formula & symmetry & case & experiment & method & remark & result \\
\hline
bixbyite Al2O3 & Ia-3 & - & - & DFT-PBE & doubtful & directionally averaged hole effective mass (harmonic mean) 3.006 mₑ \\
trigonal TiSi$_{2}$C$_{2}$Sn & P3m1 & - & - & rVV10 & - & V/N 14.7 Å^3/atom \\
Co4HfZrSi4 & C2/m & - & - & DFT (LDA) & doubtful: it includes the strain energy of another functional's geometry & E$_{form}$ -0.87 eV atom⁻¹ \\
Sn2Ge3Si7 & P3m1 & - & - & SevenNet-0 (machine-learned potential) & - & bulk modulus K 64 GPa \\
Pb3TeO6 & Cmcm & - & - & rVV10 & - & V/N 20.8 Å^3/atom \\
KCuVN2 & P-4m2 & -1% uniaxial strain along [110] & - & SevenNet-0 (machine-learned potential) & - & V/N 15.1 Å^3/atom \\
SnReSe4 & P2/m & - & - & LDA (VWN) & doubtful: the run may have ended in a false, metastable or unconverged electronic or spin state & density of states N(E) averaged over approximately E$_{F}$ ± 0.2 eV 0.791 states/eV per atom; spin polarization ratio near the Fermi energy 9.64 %; max. atomic spin moment m$_{s}$ 0.249 μB \\
rhombohedral KO$_{3}$Br & R3m & +1.5% shear strain between [0001] and [11-20] & unstrained KO3Br (R3m): static permittivity 7.3 (295 K, dielectric measurement at 2 MHz) & DFT-PBEsol & - & static k value 6.9 \\
trigonal NbAlN$_{2}$ & P-3m1 & - & - & DFT (LDA) & doubtful & average Fermi velocity 4.521 10⁵ m/s \\
NiZr2O5 & Cmcm & - & - & PBE+U & - & magnetic moment per atom 0.00 μB/atom \\
SnSi5 & P21/m & +1% biaxial strain in the (001) plane & - & HSE03 & - & calculated energy gap 0.71 eV \\
rhombohedral PbSnCl$_{4}$ & R-3m & - & - & rev-vdW-DF2 & - & C$_{13}$ 15.33 GPa; C$_{33}$ 16.12 GPa; C$_{44}$ 9.60 GPa; Hill-averaged Poisson ratio 0.317 \\
VSe$_{2}$ & - & 2D form & - & PW91 & doubtful; without LO-TO splitting & highest optical phonon frequency at Γ 304 cm⁻¹ \\
trigonal AgCu$_{2}$Au & P3m1 & - & - & PW91 & - & calculated energy gap 0.00 eV \\
monoclinic Cu$_{2}$GeS$_{3}$ & Cc & - & - & DFT-PBEsol & - & shortest S nearest-neighbour distance 2.219 Å; largest S–ligand distance in the first coordination shell 2.354 Å \\
hexagonal HfTi$_{5}$N$_{6}$ & P-6m2 & - & - & MACE-MPA-0 (machine-learned potential) & - & C$_{44}$ 132.4 GPa \\
rhombohedral ScGaN$_{2}$ & R-3m & - & - & DFT-PBE & - & V/N 10.6 Å^3/atom \\
gamma-Si$_{3}$N$_{4}$ & - & +0.5% biaxial strain in the (001) plane & unstrained Si3N4 (c (cubic), Fd-3m): band gap 4.8 eV & DFT-PBEsol & - & calculated energy gap 3.08 eV \\
trigonal VTa & P-3m1 & - & - & PBE+D3(BJ)-ATM+SOC & - & E$_{form}$ 0.36 eV atom⁻¹ \\
cubic MnFeCo$_{6}$ & Fm-3m & - & - & MEAM (force field) & without LO-TO splitting & highest optical phonon frequency at Γ 304 cm⁻¹ \\
monoclinic MnSb$_{2}$S$_{4}$ & C2/m & -1.5% biaxial strain in the (001) plane & - & r2SCAN+rVV10 & - & largest Mn–ligand distance in the first coordination shell 2.589 Å; perpendicular strain ε$_{⊥}$ along the (001) normal 2.176 % \\
HfTi7N8 & P2/m & - & - & PET-OMAD-S (machine-learned potential) & - & E$_{form}$ -1.95 eV atom⁻¹ \\
monoclinic Sr$_{2}$WO$_{5}$ & C2/m & - & - & DFT-PBE & doubtful: it includes the strain energy of another functional's geometry & E$_{form}$ -2.67 eV atom⁻¹ \\
orthorhombic ZrTi$_{2}$Zn$_{2}$Sn$_{2}$ & Fmmm & -2% biaxial strain in the (010) plane & - & DFT (LDA) & - & V/N 16.9 Å^3/atom \\
monoclinic Ge$_{2}$SiN$_{4}$ & P2$_{1}$/m & - & - & PBE0@PBE & - & calculated minimum direct band gap 4.927 eV \\
Al4As3PO16 & I-4 & -3% uniaxial strain along [001] & - & DFT-PBE & - & mean transverse strain ε$_{trans}$ 1.127 % \\
TaSbO5 & I4mm & - & - & revTPSS & - & calculated minimum direct band gap 2.312 eV \\
monoclinic TiWIn$_{6}$ & C2/m & - & - & DFT (LDA) & - & density of states N(E) averaged over approximately E$_{F}$ ± 0.2 eV 0.585 states/eV per atom \\
orthorhombic AuAlF$_{4}$ & Cmmm & - & - & r2SCAN+D3(BJ) & doubtful & directionally averaged hole effective mass (harmonic mean) 1.688 mₑ \\
LiIn & Pm-3m & - & - & DFT-PBEsol & - & E$_{form}$ -0.31 eV atom⁻¹ \\
BaLaAl2Ge2 & Pmm2 & - & - & PET-MAD-S 1.6 (machine-learned potential) & - & bulk modulus K 57 GPa \\
rhombohedral AlGaO$_{3}$ & R3c & +2.4% biaxial strain in the (0001) plane & - & DFT-PBE & - & m$_{e}$* 0.29 mₑ \\